We ran rev-vdW-DF2 on SiClN(C(CH3)(NCH(CH3)2))(CH(CH3)2) adsorbed on Ni-terminated δ-Ni2Si(100) (axes b < a < c) and found that its d(N_ads–Ni_surf), shortest is 1.99 angstrom, its d(H_ads–Ni_surf), shortest is 1.76 angstrom, its d(Si_ads–Ni_surf), shortest is 2.19 angstrom, its shortest Si_ads–Si_surf distance is 2.73 angstrom, its longest carbon-carbon bond length in the adsorbate is 1.54 angstrom and its d_max(C-N) within the adsorbate is 1.48 angstrom.

We ran r2SCAN+rVV10 on an AbA BcB-stacked MoS2 bilayer at 0° twist (P = 8 GPa along the layer normal, ABC notation starting at the bottom, uppercase for anion sites) (remark: not checked against measurements) and found that its vertical distance between the nearest atomic planes of adjacent layers is 2.598 angstrom, its Δφ (electrostatic potential in vacuum, above minus below) is -138.4 mV, its interlayer shear phonon frequency with the layers treated as rigid is 40.6 cm⁻¹, its wavenumber of the rigid-layer breathing mode is 71.8 cm⁻¹, its splitting between the two highest valence bands at K is 157 meV and its site-averaged interlayer electrostatic potential difference φ_upper − φ_lower is -134.6 mV.

We ran HSE06 on Er substituting for Zn in ZnO and found that its dNN(Er–O) at q = +1 is 2.11 angstrom and its off-centre displacement of the Er atom at charge +1 is 0.05 angstrom.

When the gas-phase dissociative electron attachment e⁻ + SiMe2(NH2) → SiMe2⁻ + NH2 is calculated with r2SCAN-D4//ωB97X-D3(BJ) (remark: not checked against measurements), the 0 K thermochemical limit for the reaction is 2.93 eV.

We ran r2SCAN+rVV10 on the reaction F(g) → F(surface) on clean GaN(10-10) surface after uptake of 12.2 F atoms/nm² (surface unit cell of 0.99 nm²) (remark: not checked against measurements; a rebuilt layer, which a real surface needn't reach) and found that its average reaction energy from zero to this coverage is -4.13 eV.

We ran r2SCAN+rVV10 on the etch reaction ZnCl2(s) + 2 HNMe2(g) → Zn(NMe2)2(g) + 2 HCl(g) of ZnCl2 (bulk) [Pna21] and found that its overall reaction energy, normalized per atom removed is 4.17 eV.

When the reaction 3 MoO2F2(g) + 4 CO(g) → Mo(s) + 2 MoOF3(g) + 4 CO2(g) is calculated with optB88-vdW//rev-vdW-DF2 (remark: this method missed its lab check, putting depositions too far uphill), the reaction energy (electronic) is -1.30 eV, the reaction Gibbs energy at 200 °C with all gaseous species at partial pressures of 1 bar is -0.25 eV, the reaction Gibbs energy at 300 °C with all gaseous species at partial pressures of 1 bar is -0.08 eV and the reaction Gibbs energy at 400 °C with all gaseous species at partial pressures of 1 bar is 0.08 eV.

We ran ωB97M-V//ωB97X-D3(BJ) on the gas-phase dissociative ionization e⁻ + IrCp(C2Me2) → IrCp⁺ + MeC≡CMe + 2 e⁻ (C2Me2: 2-butyne) (remark: not checked against measurements) and found that its 0 K thermochemical limit for the reaction is 10.62 eV.

We ran PBEsol on polar orthorhombic (Pca21) Hf0.5Zr0.5O2 with Al on 6.25% of the cation sites and W on 3.12% of the cation sites (stress-free, one quasi-random Zr15Hf14Al2WO64 cell) (remark: not checked against measurements) and found that its unit-cell dimension a is 5.248 angstrom, its unit-cell dimension along the b axis is 5.001 angstrom and its lattice constant c is 5.037 angstrom.

We ran TASK on r2SCAN+rVV10 geometries on a T-phase (P4mm) PbTiO3 (001) layer between two grounded Pt (001) contacts (17 cation planes thick, ending in PbO, fcc Pt strained to fit the film, abrupt single-domain model, with Ca in place of all the outermost cations at its top interface, at the bottom electrode) (remark: the same calculation in r2SCAN+rVV10 missed its lab check; carriers spilled into the film in r2SCAN+rVV10, so barriers and fields reflect a pinned band edge, not the interface; includes any change in the interface's bonding) and found that its change in the interfacial barrier EC − EF on ferroelectric switching (P away from minus toward the electrode) is 0.05 eV.

When the reaction O-H* + HfCp2Cl2 → O-Hf(C5H5)2Cl* + HCl (HfCp2Cl2 = dichlorobis(cyclopentadienyl)hafnium) at a full inhibitor layer of acetic acid (bound by AcOH + OH* → C2H3O2* + H2O; 3.4 per nm²), less one molecule per cell, on amorphous SiO2 with 4.1 OH/nm² (1.45 nm² surface unit cell) is calculated with optB88-vdW//r2SCAN+rVV10 (remark: not checked against measurements; one patch of a glass that a learned potential made; the slab has a lower form), the final-state energy with products adsorbed, relative to reactants at infinite separation is -0.20 eV.

We ran r2SCAN+rVV10 on the reaction [C4H9S]* + HfCpCl3 → Cl* + [C4H9S]Hf(C5H5)Cl2 (HfCpCl3 = trichloro(cyclopentadienyl)hafnium) at a full inhibitor layer of butanethiol (bound by BuSH → C4H9S* + ½ H2; 5.7 per nm²) on clean Ru(0001) surface (1.57 nm² surface unit cell) (remark: not checked against measurements; from a constrained structure, not a true saddle) and found that its ETS relative to the separated reactants is 3.91 eV and its reaction barrier from the adsorbed state is 4.36 eV.

When the strontium–tellurium neutral-atom pair in isolation (spin-polarized (unrestricted), lowest state found) is calculated with scalar-relativistic r2SCAN, the spin-squared expectation value ⟨S²⟩ at 2.2 Å is 0.00, the spin-squared expectation value ⟨S²⟩ at 2.4 Å is 0.00 and the spin-squared expectation value ⟨S²⟩ at 2.6 Å is 0.00.

When a Zn atom (bonded to 4 O; 3.35 Å from the defect) at an O vacancy (charge 0; the missing O was bonded to 2 In and 1 Zn; nearest metals In at 1.8 Å, In at 1.9 Å, Zn at 2.0 Å, Ga at 3.0 Å and Zn at 3.4 Å) in amorphous InGaZnO4 (cooled at 3 K/ps) is calculated with r²SCAN (remark: such values missed their lab check; a learned potential made the glass), the ⁶⁷Zn C_Q is 27.8 MHz and the quadrupolar asymmetry is 0.85.

In experiments on Ni2TiGa (Fm-3m), a = 5.88 Å (diffraction). We ran r²SCAN on Heusler Ni2TiGa [Fm-3m] (remark: the lattice has imaginary phonons at 295 K in one or more functionals) and found that its length of lattice vector a is 5.832 angstrom.

We ran scalar-relativistic LDA on the magnesium–potassium neutral-atom pair in isolation (lowest electronic state found, relative to the separated-atom limit) (remark: not checked against measurements) and found that its interaction energy at a separation of 2.6 Å is 0.708 eV, its interaction energy at a separation of 2.8 Å is 0.299 eV, its interaction energy at a separation of 3 Å is 0.039 eV, its interaction energy at a separation of 3.25 Å is -0.140 eV and its interaction energy at a separation of 3.5 Å is -0.218 eV.

When the gas-phase dissociation Pt(MeCp)Me3⁻ (rearranged) → PtMe3 + MeCp⁻ is calculated with ωB97M-V//ωB97X-D3(BJ) (remark: not checked against measurements), the 0 K dissociation energy is 1.89 eV.

When an N atom (in C4H13N2OZr; bonded to 2 C and Zr, and to Zr of the surface) of the adsorbed product of the step O-Zr(NMe2)3* + H2O → O-Zr(NMe2)2(OH)* + HNMe2 (earlier: Zr(NMe2)4 binds at O-H and loses NMe2 as HNMe2) on OH-terminated m-ZrO2(-111) (4.5 bridging OH nm⁻²) (surface coverage 0.75 nm⁻²) is calculated with r2SCAN+rVV10 (remark: the product may have lower forms), the length of the shortest nitrogen–carbon bond is 1.46 angstrom, the max. N-C bond distance is 1.47 angstrom, the bonded N–Zr distance is 2.19 angstrom, the r(N_ads–Zr_surf) is 2.43 angstrom and the z − z(top heavy atom of the adsorbate-free surface) is 0.9 angstrom.

In the lab, IrSi (Pnma) shows a work function of 5.08 eV (photoemission in UHV). When IrSi(101) surface [Pnma] (outer planes as cut: Ir2/Ir2/Si/Si at depths of 0.0/1.7/1.9/2.5 Å, axes: 5.6 × 3.3 × 6.3 Å) is calculated with RPBE//rev-vdW-DF2 (remark: not checked against measurements), the work function φ is 4.67 eV.

When a single W adatom on a pseudomorphic Pd monolayer on W(110) is calculated with PBEsol (remark: the same calculation in r2SCAN+rVV10 missed its lab check on metal adatoms; the added element's arrangement is assumed), the Ead, free-atom reference (negative for exothermic adsorption) is -4.850 eV.

When the PH⁺ + CF3 + 2e⁻ channel in electron ionization of gas-phase PH(CF3) is calculated with r2SCAN-D4//ωB97X-D3(BJ) (remark: not checked against measurements), the 0 K thermochemical limit for the reaction is 13.08 eV.

We ran HISS on the F-H pair (F_O–H_i) in monoclinic HfO2 (on O bonded to 3 Hf at 2.08 Å on average, magnetization 1 μB per cell at charge +1 and 0 μB per cell at charge 0, not the lowest-energy form at charge +1) (remark: one charge is never the lowest (negative U); this method missed its lab check) and found that its transition level ε(+/0) measured from the VBM is 2.78 eV and its transition level ε(+/0) measured down from the CBM is 3.79 eV.

When the reaction [C5H5N]H* + Ru(EtCp)2 → [C5H5N]Ru(EtCp)* + EtCpH (Ru(EtCp)2 = bis(ethylcyclopentadienyl)ruthenium) at a full inhibitor layer of pyridine (bound by pyridine + H* → C5H6N*; 1.4 per nm²), less one molecule per cell, on amorphous TiO2 with 4.1 OH/nm² (lateral cell area 1.46 nm², under 10 Pa of gas) is calculated with transition-state theory on rev-vdW-DF2//r2SCAN+rVV10 (remark: not checked against measurements; one patch of a glass that a learned potential made; with estimated vibrations), the common logarithm of the net per-site reaction rate in s⁻¹ at 150 °C, competition from other reactions ignored is -16.1, the common logarithm of the net per-site reaction rate in s⁻¹ at 250 °C, competition from other reactions ignored is -13.3 and the common logarithm of the net per-site reaction rate in s⁻¹ at 350 °C, competition from other reactions ignored is -11.4.

We ran RPBE on Ir [Fm-3m] (under a constant hydrostatic tension of 2 GPa, in tension along [111], other stresses relaxed, stress and strain counted from the hydrostatic state) (remark: past the first instability in r2SCAN) and found that its true stress at 22.5% elongation is 40.1 GPa.